GGA-PBEsol gives Sc3Bi2S (Immm) a theoretical bandgap of 0.00 eV.

r²SCAN predicts that PbTiS2 (R-3m) has a theoretical bandgap of 0.00 eV.

HSE06 with spin-orbit coupling predicts that Ba2PbSb2O8 (R-3m) has a theoretical bandgap of 4.17 eV.

HSE06 predicts that Y2CuSe (Cmcm) has a theoretical bandgap of 0.00 eV.

r²SCAN predicts that GaSb3O6 (Cmc21) has a theoretical bandgap of 3.39 eV.

HSEsol gives ScAl31Sb16P16 (C2) a theoretical bandgap of 1.74 eV.

HSE06 predicts that In27SbP26 (F-43m) has a theoretical bandgap of 1.29 eV.

HSE06 predicts that GaAlO3 (Pna21) has a theoretical bandgap of 5.48 eV. Experiment gives GaAlO3 (alloy, R-3c) a band gap of 6.45 eV (film, XPS energy-loss onset).

r2SCAN+rVV10 predicts that HfGeSe3 (R-3) has a theoretical bandgap of 0.66 eV.

r2SCAN+rVV10 predicts that Ag2HgS2 (C2/m) has a theoretical bandgap of 1.02 eV.

an optimally tuned hybrid with spin-orbit coupling predicts that K2Zn3Te4 (Ibam) has a theoretical bandgap of 2.77 eV.

HSE06 predicts that Ag5Se3 (C2/m) has a theoretical bandgap of 0.00 eV.

HSE06 predicts that BaMn2O4 (P21/m) has a theoretical bandgap of 3.15 eV.

r2SCAN+U gives Nd8AlCr7O24 (P-1) (remark: 4f levels left out) a theoretical bandgap of 2.99 eV.

HSE06 predicts that ordered Sr0.8Ca0.2O (I4/m) has a theoretical bandgap of 4.88 eV.

HSE06 predicts that Cu2HgGeSe2S2 (C2) has a theoretical bandgap of 0.75 eV.

an optimally tuned hybrid with spin-orbit coupling gives Cu2InBSe4 (I-4) a theoretical bandgap of 1.72 eV.

evGW0 gives chalcopyrite ZnSiAs2 (I-42d) a theoretical bandgap of 1.98 eV. As measured, it has a band gap of 1.7 eV.

r²SCAN predicts that Ba4MgAg3 (Pmm2) has a theoretical bandgap of 0.00 eV.

HSE06 gives YAlC (Cmcm) a theoretical bandgap of 0.00 eV.

HSE06 predicts that ordered Mg2Zr0.5Ti2.5O8 (P1) has a theoretical bandgap of 4.58 eV.

GW (G₀W₀@r2SCAN) predicts that 3R-MoS2 (R3m) (start: r²SCAN) has a theoretical bandgap of 1.15 eV.

r2SCAN+rVV10 gives TiCrC2 (R-3m) a theoretical bandgap of 0.00 eV.

HSE06 predicts that In24SbAs7O56 (C2) has a theoretical bandgap of 2.51 eV.